Computed values

With PBE, we obtain for orthorhombic calcium metagermanate perovskite a crystallographic density Dx of 4.95 g/cm^3, an energy relative to competing phases of 106 meV atom⁻¹ and a cohesive energy per atom of 5.21 eV atom⁻¹. Experiment gives CaGeO3 (Pnma) a density of 5.17 g/cm³ (perovskite). Calculations on Mg2BN2Cl [Imm2, no. 44] with r2SCAN yield a cell volume per atom of 14.0 Å^3/atom. In the lab, Mg2BN2Cl (Pbca) shows a volume of 14.26 Å³/atom (diffraction). With r²SCANh, we obtain for LiMgP (lithium magnesium phosphide) [P-43m, no. 215] a cell volume per atom of 18.2 Å^3/atom. With r²SCAN+rVV10, we obtain for Ca2(CN2)Te [P2/m, no. 10] a calculated band gap of 1.55 eV.